Simulation summary

We ran DFT (LDA) on rhombohedral RuAg4 in R-3m and found that its magnetic moment is 0.00 Bohr magnetons per atom.
We ran r²SCAN+rVV10 on orthorhombic K2V2Br5Cl in Amm2 (keeping the Rb2V2Br5Cl lattice) and found that its magnetic moment is 0.60 Bohr magnetons per atom.
When orthorhombic copper metasilicate (CuSiO3) in Pmma ((001) biaxial strain, ε = +0.5%) is calculated with PBEsol+SOC (remark: not the ground state), the magnetic moment is 0.20 Bohr magnetons per atom.
We ran DFT (LDA) on rhombohedral Ni4Au in R-3m (at 2 GPa) and found that its magnetic moment is 0.45 Bohr magnetons per atom.
In the lab, FePt (P4/mmm) shows a net moment of 1.7 μB/atom. We ran PBEsol+SOC on orthorhombic iron platinum (FePt) in Amm2 and found that its magnetic moment is 1.62 Bohr magnetons per atom.
We ran optB86b-vdW+U on monoclinic Cu2CrInO4 in C2/m (remark: not the ground state) and found that its magnetic moment is 0.00 Bohr magnetons per atom.
We ran DFT-PBEsol on tetragonal CrNi2PtN in P4/mmm and found that its magnetic moment is 0.41 Bohr magnetons per atom.
We ran DFT-r2SCAN on monoclinic VGe2I6 in C2/m and found that its magnetic moment is 0.33 Bohr magnetons per atom.
We ran PBEsol+SOC on tetragonal EuAgSF in P4/nmm and found that its magnetic moment is 1.72 Bohr magnetons per atom.
We ran DFT-PBEsol on YCrF6 in R-3 (-3% biaxial strain in the (0001) plane) and found that its magnetic moment is 0.38 Bohr magnetons per atom.
When VRuIrGa in F-43m (at 4.5 GPa) is calculated with DFT-r2SCAN, the magnetic moment is 0.25 Bohr magnetons per atom.
We ran DFT-HSE06 on D03 Fe3Ga in Fm-3m (+6.75% shear strain between [001] and [110]) (remark: doubtful: the cells may be in different spin or electronic states, so their differences needn't come from the stated change) and found that its magnetic moment is 2.12 Bohr magnetons per atom.
We ran DFT-HSE06 on tetragonal LuCoPO in P4/nmm (+1.5% biaxial (001) strain at constant perpendicular cell length) and found that its magnetic moment is 0.16 Bohr magnetons per atom.
Experimentally, unstrained Lu2V2O7 (pyrochlore, Fd-3m) has a saturation moment per atom of 0.169 μB (4.2 K). We ran r²SCAN+D3(BJ) on pyrochlore Lu2V2O7 in Fd-3m (uniaxial strain ∥ [110]: -1.2%) and found that its magnetic moment is 0.18 Bohr magnetons per atom.
When 1T-vanadium diselenide (uniaxial strain ∥ [0001]: -2%) is calculated with AM05+SOC, the magnetic moment is 0.22 Bohr magnetons per atom.
We ran DFT-PBEsol on orthorhombic MnIr2 in Cmmm (uniaxial strain ∥ [010]: +3.6%) (remark: doubtful: two programs disagree under PBEsol) and found that its magnetic moment is 0.76 Bohr magnetons per atom.
When Ba2Co3IrCu2 in Pm is calculated with DFT-r2SCAN, the magnetic moment is 0.56 Bohr magnetons per atom.
When hexagonal FeNiP in P-62m (under +1.8% shear between [11-20] and [0001]) is calculated with DFT (LDA), the magnetic moment is 0.40 Bohr magnetons per atom.
We ran DFT-HSE06 on cubic manganese hexafluorozirconate (MnZrF6) in Fm-3m (keeping the MnTiF6 lattice) and found that its magnetic moment is 0.62 Bohr magnetons per atom.
When MnReRh4Al6 in I4/mmm is calculated with rMS-RPBEl, the magnetic moment is 0.27 Bohr magnetons per atom.
When orthorhombic HfFe5 in Cmmm is calculated with DFT-HSE06, the magnetic moment is 2.12 Bohr magnetons per atom.
When cubic Fe2AlGe in Fm-3m is calculated with DFT-PBEsol, the magnetic moment is 0.06 Bohr magnetons per atom.
We ran DFT-r2SCAN on SrCaTi2F10 in C2 and found that its magnetic moment is 0.14 Bohr magnetons per atom.
When Hf2VSSe5 in P3m1 (on the lattice of Hf2SnSSe5) is calculated with DFT (LDA), the magnetic moment is 0.12 Bohr magnetons per atom.